Formula & Symmetry & Method & Result & lab value \\
\hline
Cu₂SnTe₂ & C2/c & r²SCAN+rVV10 shifted to the HSE06 gap & RI (long-wavelength limit) 4.78; ion-clamped dielectric constant 22.8; refractive index at 589 nm 3.63; long-wavelength refractive-index anisotropy 1.980; Δn(589 nm) 2.602; direct absorption onset at α = 1 μm⁻¹ 0.61 eV & - \\
Rb₂ZrTiS₅ & Cmc2₁ & r²SCAN+rVV10 shifted to the HSE06 gap & RI (long-wavelength limit) 2.26; ion-clamped dielectric constant 5.09; refractive index at 589 nm 2.44; long-wavelength refractive-index anisotropy 0.120; Δn(589 nm) 0.180; direct absorption onset at α = 1 μm⁻¹ 2.70 eV & - \\
BaHf₄(PO₄)₆ & R-3 & r²SCAN shifted to the HSE06 gap & RI (long-wavelength limit) 1.65; ion-clamped dielectric constant 2.72; refractive index at 589 nm 1.67; long-wavelength refractive-index anisotropy 0.020; Δn(589 nm) 0.021; Abbe number V_d 59 & - \\
Sr₁₀Mg₅W₂Mo₃O₃₀ & C2/m & r²SCAN shifted to the HSE06 gap & RI (long-wavelength limit) 2.12; ion-clamped dielectric constant 4.48; refractive index at 589 nm 2.19; long-wavelength refractive-index anisotropy 0.006; Δn(589 nm) 0.005; Abbe number V_d 19 & - \\
C₂₄H₃₀N₈O₆S₂ & P-1 & r²SCAN+rVV10 shifted to the HSE06 gap & RI (long-wavelength limit) 1.82; ion-clamped dielectric constant 3.30; refractive index at 589 nm 1.93; long-wavelength refractive-index anisotropy 0.470; Δn(589 nm) 0.670; direct absorption onset at α = 1 μm⁻¹ 3.19 eV & - \\
Cd₂TeSe & P3m1 & r²SCAN+rVV10 shifted to the HSE06 gap & RI (long-wavelength limit) 2.59; ion-clamped dielectric constant 6.71; refractive index at 589 nm 2.75; long-wavelength refractive-index anisotropy 0.029; Δn(589 nm) 0.061; direct absorption onset at α = 1 μm⁻¹ 1.17 eV & - \\
Rb₂ZrAs₂ & Ibam & r²SCAN+rVV10 shifted to the HSE06 gap & RI (long-wavelength limit) 2.56; ion-clamped dielectric constant 6.57; refractive index at 589 nm 2.39; long-wavelength refractive-index anisotropy 0.761; Δn(589 nm) 0.778; direct absorption onset at α = 1 μm⁻¹ 1.34 eV & - \\
CaEu2B10O19 & C2 & r²SCAN shifted to the HSE06 gap & RI (long-wavelength limit) 1.76; ion-clamped dielectric constant 3.09; refractive index at 589 nm 1.89; long-wavelength refractive-index anisotropy 0.154; Δn(589 nm) 0.294; direct absorption onset at α = 1 μm⁻¹ 2.50 eV & - \\
Tb₃Si₂O₆Cl₅ & C2/m & r²SCAN shifted to the HSE06 gap & RI (long-wavelength limit) 1.73; ion-clamped dielectric constant 3.00; refractive index at 589 nm 1.75; long-wavelength refractive-index anisotropy 0.047; Δn(589 nm) 0.053; Abbe number V_d 47 & - \\
Cs₂NbSCl₅ & I4mm & r²SCAN+rVV10 shifted to the HSE06 gap & RI (long-wavelength limit) 1.96; ion-clamped dielectric constant 3.83; refractive index at 589 nm 2.04; long-wavelength refractive-index anisotropy 0.180; Δn(589 nm) 0.239; Abbe number V_d 13 & - \\
C₁₆H₂₄Cl₄N₂Pd & C2 & r²SCAN+rVV10 shifted to the HSE06 gap & RI (long-wavelength limit) 1.71; ion-clamped dielectric constant 2.92; refractive index at 589 nm 1.74; long-wavelength refractive-index anisotropy 0.103; Δn(589 nm) 0.115; Abbe number V_d 30 & - \\
RaTe3 & P-421m & r²SCAN+rVV10 shifted to the HSE06 gap & RI (long-wavelength limit) 3.18; ion-clamped dielectric constant 10.1; refractive index at 589 nm 4.14; long-wavelength refractive-index anisotropy 0.143; Δn(589 nm) 0.565; direct absorption onset at α = 1 μm⁻¹ 1.78 eV & - \\
CeGaTe₂ & P2₁/m & r²SCAN+rVV10 shifted to the HSE06 gap & RI (long-wavelength limit) 3.50; ion-clamped dielectric constant 12.3; refractive index at 589 nm 4.55; long-wavelength refractive-index anisotropy 0.227; Δn(589 nm) 1.144; direct absorption onset at α = 1 μm⁻¹ 1.61 eV & - \\
C₄H₈CuF₂N₂O₂ & P2₁/c & r²SCAN+rVV10 shifted to the HSE06 gap & RI (long-wavelength limit) 1.59; ion-clamped dielectric constant 2.54; refractive index at 589 nm 1.61; long-wavelength refractive-index anisotropy 0.113; Δn(589 nm) 0.120; Abbe number V_d 48 & - \\
Cd3AsIBr2 & Pm & r²SCAN+rVV10 shifted to the HSE06 gap & RI (long-wavelength limit) 2.30; ion-clamped dielectric constant 5.29; refractive index at 589 nm 2.55; long-wavelength refractive-index anisotropy 0.024; Δn(589 nm) 0.068; direct absorption onset at α = 1 μm⁻¹ 1.83 eV & - \\
CaBiBS₄ & C2/m & r²SCAN+rVV10 shifted to the HSE06 gap & RI (long-wavelength limit) 2.53; ion-clamped dielectric constant 6.41; refractive index at 589 nm 2.73; long-wavelength refractive-index anisotropy 0.379; Δn(589 nm) 0.530; direct absorption onset at α = 1 μm⁻¹ 3.04 eV & - \\
In4Te3Se & Pmn21 & r²SCAN+rVV10 shifted to the HSE06 gap & RI (long-wavelength limit) 3.20; ion-clamped dielectric constant 10.2; refractive index at 589 nm 3.75; long-wavelength refractive-index anisotropy 0.374; Δn(589 nm) 0.995; direct absorption onset at α = 1 μm⁻¹ 1.11 eV & - \\
TlH₂AsO₄ & Fdd2 & r²SCAN shifted to the HSE06 gap & RI (long-wavelength limit) 1.77; ion-clamped dielectric constant 3.14; refractive index at 589 nm 1.80; long-wavelength refractive-index anisotropy 0.034; Δn(589 nm) 0.035; Abbe number V_d 33 & - \\
AuGaTe & P2₁/c & r²SCAN+rVV10 shifted to the HSE06 gap & RI (long-wavelength limit) 4.26; ion-clamped dielectric constant 18.1; refractive index at 589 nm 5.20; long-wavelength refractive-index anisotropy 1.527; Δn(589 nm) 1.932; direct absorption onset at α = 1 μm⁻¹ 0.88 eV & - \\
C10H4Cl4N2O2 & C2/c & r²SCAN+rVV10 shifted to the HSE06 gap & RI (long-wavelength limit) 1.86; ion-clamped dielectric constant 3.44; refractive index at 589 nm 1.93; long-wavelength refractive-index anisotropy 0.251; Δn(589 nm) 0.302; Abbe number V_d 14 & - \\
Tl₂CrCl₅ & P4/mmm & r²SCAN+U+rVV10 shifted to the HSE06 gap & RI (long-wavelength limit) 1.98; ion-clamped dielectric constant 3.94; refractive index at 589 nm 2.05; long-wavelength refractive-index anisotropy 0.029; Δn(589 nm) 0.037; direct absorption onset at α = 1 μm⁻¹ 3.28 eV & - \\
LiBaDyTe₃ & Cmcm & r²SCAN+rVV10 shifted to the HSE06 gap & RI (long-wavelength limit) 2.64; ion-clamped dielectric constant 6.99; refractive index at 589 nm 3.01; long-wavelength refractive-index anisotropy 0.090; Δn(589 nm) 0.308; direct absorption onset at α = 1 μm⁻¹ 2.16 eV & - \\
Ba₃MnUS₆ & R-3c & r²SCAN+rVV10 shifted to the HSE06 gap & RI (long-wavelength limit) 2.35; ion-clamped dielectric constant 5.54; refractive index at 589 nm 2.54; long-wavelength refractive-index anisotropy 0.217; Δn(589 nm) 0.412; direct absorption onset at α = 1 μm⁻¹ 2.52 eV & - \\
21H-SiC & - & r²SCAN shifted to the HSE06 gap & RI (long-wavelength limit) 2.50; ion-clamped dielectric constant 6.24; refractive index at 589 nm 2.57; long-wavelength refractive-index anisotropy 0.029; Δn(589 nm) 0.036; direct absorption onset at α = 1 μm⁻¹ 4.41 eV & SiC (3C (beta, cubic zinc blende), F-43m): electronic permittivity = 6.49 (visible/NIR optical measurements); SiC (phase not stated): refractive index = 2.65 (powder); SiC (α (4H or 6H)): size of the birefringence = 0.043 (single crystal, at 589 nm) \\